{"compound": "CrAu2", "space_group": "No. 62", "system": "pressure: 3 GPa", "method": "DFT-HSE06", "mean atomic volume [Å³/atom]": 17}
{"compound": "AuAgGa2", "space_group": "No. 63", "system": "keeping the AuZnGa2 lattice", "method": "DFT-PBEsol", "calculated band gap E_g [eV]": 0.0}
{"compound": "TaPt2", "space_group": "No. 227", "system": "keeping the TaCo2 lattice", "method": "MACE-MPA-0 (machine-learned potential)", "longitudinal sound velocity v_l (polycrystalline) [km s⁻¹]": 6.946, "polycrystalline transverse sound velocity [km s⁻¹]": 3.325, "Θ_D (elastic) [K]": 476.6}
{"compound": "LaCuO3", "space_group": "No. 167", "measured": "volume = 11.54 Å³/atom (diffraction)", "method": "DFT-PBEsol", "mean atomic volume [Å³/atom]": 11}
{"compound": "C18H10Br2N2O4", "space_group": "No. 14", "system": "pressure: 1 GPa", "method": "PET-MAD-S 1.6+D3(BJ) (machine-learned potential)", "remark": "doubtful: the cell's symmetry or starting geometry may have kept it from a lower structure", "minimum optical phonon frequency ω_min at the Γ point (imaginary modes negative) [cm^-1]": 35.13}
{"compound": "AlAsO4", "space_group": "No. 20", "method": "SevenNet-l3i5+D3(BJ) (machine-learned potential)", "minimum optical phonon frequency ω_min at the Γ point (imaginary modes negative) [cm^-1]": 67.23}
{"compound": "monoclinic AlNbO4", "space_group": "No. 12", "system": "ε_[010] = -1.6%, uniaxial", "method": "AM05", "harmonic mean of the directional hole effective masses [m_e]": 2.761}
{"compound": "ScMnGa", "space_group": "No. 129", "method": "DFT (LDA)", "calculated band gap E_g [eV]": 0.0}
{"compound": "COS", "space_group": "No. 160", "system": "pressure: 1.5 GPa", "method": "HSE06+D3", "mean atomic volume [Å³/atom]": 19}
{"compound": "BePb3S4", "space_group": "No. 121", "method": "DFT-HSE06", "formation energy per atom [eV atom⁻¹]": -0.4}
{"compound": "VSnS2Se2", "space_group": "No. 164", "method": "r²SCAN+rVV10", "net magnetization [μ_B/atom]": 0.2}
{"compound": "BiAs7S12", "space_group": "No. 6", "method": "rev-vdW-DF2", "calculated band gap E_g [eV]": 0.9}
{"compound": "C8H4I2O2", "space_group": "No. 15", "method": "r²SCAN+D3(BJ)", "effective mass of electrons [m_e]": 1.32}
{"compound": "BeZn4S3Se2", "space_group": "No. 160", "method": "DFT-PBEsol", "elastic stiffness constant C13 [GPa]": 44.56, "elastic stiffness constant C33 [GPa]": 147.1, "elastic stiffness constant C44 [GPa]": 29.69, "Poisson's ratio (Voigt–Reuss–Hill average)": 0.304, "longitudinal sound velocity v_l (polycrystalline) [km s⁻¹]": 5.169, "polycrystalline transverse sound velocity [km s⁻¹]": 2.744}
{"compound": "HfFePd6", "space_group": "No. 123", "system": "keeping the HfTiPd6 lattice", "method": "HSE03", "net magnetization [μ_B/atom]": 0.6}
{"compound": "BaVI4", "space_group": "P2/m", "method": "DFT (LDA)", "net magnetization [μ_B/atom]": 0.5}
{"compound": "double perovskite Sr2AlNbO6", "system": "(001)-plane biaxial strain: +3%", "method": "HSE06+BSE", "binding energy of the first direct exciton [eV]": 0.631, "BSE refractive index at 589 nm": 2.185}
{"compound": "RbNbO3", "space_group": "No. 99", "method": "rSCAN", "remark": "doubtful: it relaxed to a cell whose proportions differ from the given one's by over 8%", "calculated smallest valence-to-conduction band gap at the same k-point [eV]": 2.894}
{"compound": "Fe4CoAl2", "space_group": "No. 166", "system": "pressure: 2 GPa", "method": "DFT-PBEsol", "average DOS within approximately ±0.2 eV of the Fermi level [states/eV per atom]": 0.867, "spin polarization near the Fermi level [%]": 19.65, "largest atomic spin magnetic moment [μ_B]": 2.033}
{"compound": "As4GeS8", "space_group": "F-43m", "method": "DFT-PBEsol", "bulk modulus [GPa]": 45}
{"compound": "BaSr2MgTe4", "space_group": "Imma", "method": "DFT-PBEsol", "harmonic mean of the directional hole effective masses [m_e]": 0.301, "energy relative to the P2/m ordering with 46% unlike pairs [meV atom⁻¹]": 0.042}
{"compound": "Ta3ZnN", "space_group": "No. 63", "method": "SOGGA11", "average DOS within approximately ±0.2 eV of the Fermi level [states/eV per atom]": 0.377}
{"compound": "MnFe5Pt6", "space_group": "No. 65", "method": "DFT-PBEsol", "remark": "not the ground state", "minimum optical phonon frequency ω_min at the Γ point (imaginary modes negative) [cm^-1]": 76.89}
{"compound": "MgAl2PbO6", "space_group": "R3", "method": "DFT-r2SCAN", "bulk modulus [GPa]": 187}